Computed values

WC run on orthorhombic Mg3YTe4 (space group Cmmm, #65), +3% biaxial strain in the (001) plane, other dimensions held finished: mean density of states in a window of roughly ±0.2 eV centred on E_F = 0.394 states/eV per atom
PET-OMAD-S (machine-learned potential) run on cubic ZrPd3 (space group Pm-3m, #221), on the lattice of YPd3 finished: Hill-averaged shear modulus G_H = 67.35 GPa, Hill-averaged Young's modulus = 172.3 GPa, elastic stiffness constant C11 = 206.8 GPa, elastic stiffness constant C12 = 92.00 GPa, elastic stiffness constant C44 = 74.96 GPa, Poisson's ratio (Hill) = 0.280
DFT (PBEsol) run on tetragonal RbCoC4O4 (space group I-4, #82) finished: E_form = -0.84 eV/atom
HSE06+D3 run on orthorhombic SiI3At (space group Pmn21, #31), at 6 GPa finished: conduction-band effective mass = 0.41 m_e
r²SCAN+D3(BJ) run on monoclinic C4H12CuN2O4 (space group P21/c, #14), at 2 GPa finished: V/N = 7.5 Å³/atom; vs measured: C4H12CuN2O4 (P21/c) at ambient pressure: volume = 8.71 Å³/atom (295 K, diffraction)
DFT (PBEsol) run on rhombohedral MnGeO3 (space group R32, #155) (remark: not the ground state) finished: magnetic moment = 0.99 μB/atom
SevenNet-l3i5 (machine-learned potential) run on Ta2MoCrN4 (space group P-6m2) (remark: without LO-TO splitting) finished: maximum zone-center phonon frequency (no LO-TO splitting) = 641 cm-1
DFT (PBEsol) run on Fe6GaAl5 (space group Cmmm), spins alternating (001) planes finished: V/N = 11.5 Å³/atom
MS-PBEl run on TaTi5C4 (space group P3m1) (remark: doubtful: it includes the strain energy of another functional's geometry) finished: E_form = -0.67 eV/atom
DFT (r2SCAN) run on monoclinic LiHf3O6 (space group Cm, #8) finished: V/N = 12.1 Å³/atom
optPBE-vdW run on orthorhombic V3IrRh (space group Cmcm, #63) finished: mean density of states in a window of roughly ±0.4 eV centred on E_F = 1.046 states/eV per atom
PET-MAD-S 1.6 (machine-learned potential) run on hexagonal Ti2PSn (space group P63/mmc, #194) finished: Hill-averaged shear modulus G_H = 56.79 GPa, Hill-averaged Young's modulus = 145.0 GPa, elastic stiffness constant C11 = 153.5 GPa, elastic stiffness constant C12 = 67.92 GPa, elastic stiffness constant C13 = 95.29 GPa, elastic stiffness constant C33 = 152.6 GPa
BEEF-vdW run on monoclinic Ba3Cu4Sb4 (space group C2/m, #12) finished: mean density of states in a window of roughly ±0.4 eV centred on E_F = 0.243 states/eV per atom
DFT (PBEsol) run on trigonal CoAuAgSn2 (space group P3m1, #156), spins alternating (10-10) planes finished: mean density of states in a window of roughly ±0.4 eV centred on E_F = 0.450 states/eV per atom, highest spin moment of any atom = 0.002 μ_B, energy difference ΔE relative to the calculation started from ferromagnetic (FM) order = 0.39 meV per Co atom
DFT (LDA) run on hexagonal Ge3Sn2C3 (space group P-6m2, #187) finished: mean density of states in a window of roughly ±0.2 eV centred on E_F = 0.362 states/eV per atom
r²SCAN+D3(BJ) run on trigonal HfPt2S2Se4 (space group P3m1, #156) finished: V/N = 21.8 Å³/atom
r²SCAN+rVV10 run on orthorhombic CsMg3ZnPAs2 (space group Pmm2, #25), -0.5% biaxial strain in the (010) plane finished: hole conductivity effective mass (directional harmonic mean) = 0.447 m_e, median energy of optical transitions = 4.394 eV
HSE06+D3 run on triclinic C18H24N2O4 (space group P-1, #2), at 1 GPa finished: cell parameter a = 4.871 Å, b-axis lattice constant = 6.779 Å, c-axis length = 11.90 Å, crystallographic density D_x = 1.425 g/cm^3, average nearest-neighbor distance = 1.126 Å, d_min(O–first shell) = 1.015 Å; vs measured: C18H24N2O4 (P-1): a = 5.226, b = 6.893, c = 12.162 Å (single crystal, 93 K, single-crystal X-ray diffraction, on the paper's own axes)
rev-vdW-DF2 run on hexagonal VTe2 (space group P63mc, #186), +0.75% biaxial strain in the (0001) plane finished: cell parameter a = 3.610 Å, c-axis length = 13.46 Å, crystallographic density D_x = 6.697 g/cm^3, average nearest-neighbor distance = 2.699 Å, d_min(Te–first shell) = 2.698 Å, first-shell Te bond distance (max.) = 2.702 Å
hybrid DFT (HSE06) run on tetragonal Ta5Mn4Ir (space group P4/mmm, #123), +1.2% uniaxial strain along [110] finished: calculated E_g = 0.00 eV
DFT (PBEsol) run on orthorhombic URuB4 (space group Cmmm, #65), +3% uniaxial strain along [001] finished: V/N = 10.0 Å³/atom
DFT (LDA) run on rhombohedral Mg5Ni3O8 (space group R-3m, #166), spins up-up-down finished: highest spin moment of any atom = 1.514 μ_B, relative energy E_rel (ferromagnetic start = 0) = 24.70 meV per Ni atom
WC run on cubic MoMnFeZn (space group F-43m, #216), on the lattice of MoMnFeAl finished: mean density of states in a window of roughly ±0.2 eV centred on E_F = 0.917 states/eV per atom, average electron speed at the Fermi level = 1.810 10⁵ m/s, spin polarization around the Fermi energy = -81.08 %, highest spin moment of any atom = 0.781 μ_B
DFT (PBEsol) run on tetragonal WCo2Zn (space group P4/mmm, #123) finished: Debye temperature from elastic wave velocities = 431.0 K